DFT results

1. Rb2PdF6 (#225): SevenNet-l3i5 (machine-learned potential) mean atomic volume 19 Å^3/atom; vs lab value: volume 17.48 Å³/atom (diffraction)
2. Sc2F3Br3 (#146): PBE+D3(BJ) CBM effective mass 2.94 m_e